First-principles data

A 2D form of AsPS3 [P21/c, monoclinic] (4L) was studied in r2SCAN+D4, where its electron affinity equals 3.88 eV. Within DFT-PBE, Mg2SSe(11-20) [P3m1, trigonal] (thickness t = 6.2 Å) is found to have an electron affinity of 3.18 eV. Within DFT-PBE, ScGa3In2N6 [Pm, monoclinic] (remark: doubtful) is found to have a hole effective mass (harmonic mean over directions) of 0.357 m0. Within HSE06@PBE, a neutral zirconium-on-hafnium antisite (Zr_Hf) in HZO (HfZrO4) [P21/m, monoclinic] (24-atom simulation cell) is found to have a calculated widest DOS gap near the Fermi level E_F of 6.216 eV and a calculated highest occupied to lowest unoccupied eigenvalue gap of 6.216 eV. A (10-11)-oriented surface of GST124 (GeSb2Te4) [R-3m, rhombohedral] (thickness t = 7.3 Å) was studied in DFT-PBEsol, where its electronic DOS in a window of about ±0.2 eV centered on the Fermi energy equals 0.658 states/eV per atom. A 2D form of 1T-chromium ditelluride (4L) was studied in r2SCAN+rVV10, where its electronic DOS in a window of about ±0.2 eV centered on the Fermi energy equals 0.434 states/eV per atom, its spin polarisation near the Fermi level equals 34.35 % and its highest spin moment of any atom equals 3.076 μB. Within DFT-PBE, GaCaGeH(11-20) [P3m1, trigonal] (thickness t = 4.2 Å) is found to have a calculated band gap of 0.56 eV. Within DFT (r2SCAN), tellurium substituting for phosphorus (Te_P) in molybdenum phosphide (MoP) [P3m1, trigonal] (1/18 substitution) is found to have a length of lattice vector a of 3.263 angstrom, a c lattice constant of 3.200 angstrom, a ⟨d_NN⟩ (dopant site, 6-fold coordination) of 2.600 angstrom and a per-atom volume change ΔV/V_0 of 2.192 %. Within GFN1-xTB (tight binding), a neutral germanium vacancy (V_Ge) in BC8 germanium (32 atoms per supercell, pure elements as reference) is found to have a formation enthalpy of 0.71 eV. Experimentally, Ge (Fd-3m) has a vacancy formation energy of 192.9 kJ/mol. TiZrN2 [P4/mmm, tetragonal] was studied in DFT-PBE, where its cell volume per atom equals 11.0 Å³ per atom. Within DFT-PBE, InNi2Mn [Fm-3m, cubic] is found to have a length of lattice vector a of 6.063 angstrom, a D_calc of 8.559 g/cm³, an average distance from each atom to its closest neighbor of 2.625 angstrom and an average distance from Mn to its 8 nearest neighbors of 2.625 angstrom. When it is measured, a = 6.071 Å (L2_1, X-ray diffraction). rock salt lutetium monosulfide [Fm-3m, cubic] was studied in DFT-PBEsol, where its length of lattice vector a equals 5.307 angstrom, its D_calc equals 9.198 g/cm³, its average distance from each atom to its closest neighbor equals 2.654 angstrom and its shortest interatomic distance equals 2.654 angstrom. In the lab, LuS (Fm-3m) shows a = 5.323 Å (diffraction).